First-principles data

| Crystal | Symmetry | System | lab value | Functional | Remark | Result |
|---|---|---|---|---|---|---|
| TaPt₃ | Pm3̄m | - | - | OFR2 | - | density of states within about 0.2 eV of the Fermi level 1.261 states/eV per atom; mean Fermi velocity 2.553 10⁵ m/s |
| AgAlSe₂ | P4̄m2 | -0.75% biaxial strain in the (001) plane | - | PBEsol | - | lowest optical phonon at the zone centre (negative if imaginary) 44.96 cm⁻¹; mean lattice thermal conductivity at 300 K 1.602 W/(m K); lattice thermal conductivity across the c axis at 300 K 1.858 W/(m K); lattice thermal conductivity along the c axis at 300 K 1.090 W/(m K); mean lattice thermal conductivity at 300 K with a single isotope of each element 1.609 W/(m K) |
| SrCu2O2 | I41/amd | +2% uniaxial strain along [001] | - | r2SCAN | - | lowest optical phonon at the zone centre (negative if imaginary) 49.89 cm⁻¹; mean lattice thermal conductivity at 300 K 3.301 W/(m K); lattice thermal conductivity across the c axis at 300 K 3.267 W/(m K); lattice thermal conductivity along the c axis at 300 K 3.369 W/(m K); mean lattice thermal conductivity at 300 K with a single isotope of each element 3.318 W/(m K) |
| alpha-ZrCr₂ | - | - | - | SG4 | - | density of states within about 0.2 eV of the Fermi level 0.678 states/eV per atom |
| TaMn₂ | I4/mmm | - | - | vdW-DF-cx | without LO-TO splitting | top optical phonon 296 cm⁻¹ |
| Ni₈LiCu₃ | P3̄m1 | - | - | mBEEF | - | density of states within about 0.4 eV of the Fermi level 0.718 states/eV per atom; spin polarisation near the Fermi level -56.60 %; largest spin moment on one atom 0.681 μB |
| diamond-cubic Ge | - | at 2 GPa | Ge (Fd-3m) at ambient pressure: volume = 22.64 Å³/atom (298 K, diffraction) | LDA | - | volume 21 Å³ per atom |
| LaPtSiN | P4/nmm | - | - | PBEsol | - | density of states within about 0.2 eV of the Fermi level 0.365 states/eV per atom; shear modulus (Hill average) 70.58 GPa; Young's modulus (Hill average) 184.4 GPa; elastic constant C11 209.9 GPa; elastic constant C12 115.6 GPa; elastic constant C13 120.6 GPa |
| WPt₃ | I4/mmm | at 5 GPa | - | WC | - | computed band gap 0.0 eV |
| La₃N₂S | P3̄m1 | - | - | PBEsol | - | bulk modulus 114 GPa |
| Ba₂AuP | R3m | - | - | PBEsol | - | lowest optical phonon at the zone centre (negative if imaginary) 53.67 cm⁻¹ |
| Cd₂Fe₃Si | R3̄m | +2.4% biaxial strain in the (0001) plane, other dimensions held | - | PBEsol+DMFT | - | largest lasting moment of a d shell in the paramagnet 2.032 μB; largest instantaneous moment of a d shell 2.409 μB |
| AlLa₂Y | P4mm | - | - | TPSS | doubtful: it includes the strain energy of another functional's geometry | energy of formation -0.2 eV per atom |
| BaSnHgO2Cl2 | Cm | - | - | r2SCAN | doubtful | hole mass (harmonic mean over directions) 1.673 m_e |
| MgAgScTe₃ | Cm | - | - | vdW-DF | - | volume 36 Å³ per atom |
| ZrSn₂S₄Se₂ | P3m1 | -1.5% uniaxial strain along [11-20] | - | HSE06+D3(BJ) | - | computed smallest direct gap 1.687 eV; energy relative to the unstrained cell 2.100 meV/atom; uniaxial stress, positive in tension -2.031 GPa |
| Ca₂ScC₃ | Immm | - | - | rSCAN | - | volume 17 Å³ per atom |
| InAlAsBi | Pmmn | - | - | PET-OMAD-S (machine-learned potential) | - | shear modulus (Hill average) 19.15 GPa; Young's modulus (Hill average) 51.54 GPa; Poisson's ratio (Hill average) 0.346; longitudinal speed of sound in a polycrystal 3.315 km/s; transverse speed of sound in a polycrystal 1.609 km/s; elastic Debye temperature 186.9 K |
| NbCo₂Cu | Fm3̄m | -1.5% biaxial strain in the (001) plane | - | r2SCAN | - | density 9.380 g/cm³; mean distance to the nearest neighbour 2.509 Å; shortest distance from Nb to its first shell of neighbours 2.509 Å; longest distance from Nb to its first shell of neighbours 2.509 Å; strain normal to the (001) plane 2.747 % |
| CuAlBr₄ | I4̄ | - | CuAlBr4 (P-42c): optical gap = 4.39 eV (powder, diffuse reflectance onset) | MS-PBEl | - | computed smallest direct gap 2.961 eV |
| ScAlN₂ | I4₁/amd | - | - | PBEsol on HSE06 bands + SOC | - | hole mobility at 300 K (in the basal plane) 101.7 cm²/(V s); hole mobility at 300 K (along c) 70.63 cm²/(V s); hole mobility at 300 K (in the strained plane, on average) 101.7 cm²/(V s); hole mobility at 300 K (normal to the strained plane) 70.63 cm²/(V s) |
| In₆Si₅ | R3̄c | - | - | PBEsol | - | shear modulus (Hill average) 33.61 GPa; Young's modulus (Hill average) 85.37 GPa; elastic constant C11 103.1 GPa; elastic constant C12 39.24 GPa; elastic constant C13 38.05 GPa; elastic constant C33 121.0 GPa |
| B₂AsSb | R3m | -1.5% uniaxial strain along [1-100] | - | r2SCAN | - | lowest optical phonon at the zone centre (negative if imaginary) 116.1 cm⁻¹; mean lattice thermal conductivity at 300 K 310.5 W/(m K); lattice thermal conductivity across the c axis at 300 K 364.4 W/(m K); lattice thermal conductivity along the c axis at 300 K 202.8 W/(m K); mean lattice thermal conductivity at 300 K with a single isotope of each element 405.0 W/(m K) |
| Ti3Sn | Pm-3n | - | - | HSE06 | - | computed band gap 0.0 eV |
| Cs₂HgF₅ | P4/mmm | - | - | r²SCAN+SOC | - | density of states within about 0.2 eV of the Fermi level 0.767 states/eV per atom |
| NaLiBe₂P₂ | P3̄m1 | - | - | r2SCAN | - | volume 16 Å³ per atom |
| wurtzite ZnS | P63mc | +3% shear strain between [0001] and [11-20] | - | PET-OMat-S (machine-learned potential) | - | energy relative to the unstrained cell 1.705 meV/atom; shear stress 0.900 GPa |
| Ca₄BiS₂I | I4/mmm | - | - | PBEsol | - | bulk modulus 42 GPa |
| CdZn₃S₃Se | R3m | - | - | PET-OMat-S+D3(BJ) (machine-learned potential) | - | energy of formation -0.8 eV per atom |
| LaRuZnB₂ | I4̄m2 | - | - | PET-OMat-S (machine-learned potential) | - | shear modulus (Hill average) 57.85 GPa; Young's modulus (Hill average) 148.2 GPa; elastic constant C11 198.9 GPa; elastic constant C12 83.52 GPa; elastic constant C13 80.36 GPa; elastic constant C33 141.5 GPa |
| vacancy-ordered double perovskite Rb₂WCl₆ | - | - | volume = 27.42 Å³/atom (293 K, diffraction) | r2SCAN | - | volume 28 Å³ per atom |
| Sc2PbSnO6 | R3 | +3% biaxial strain in the (0001) plane | - | PBEsol | - | lowest optical phonon at the zone centre (negative if imaginary) 74.15 cm⁻¹ |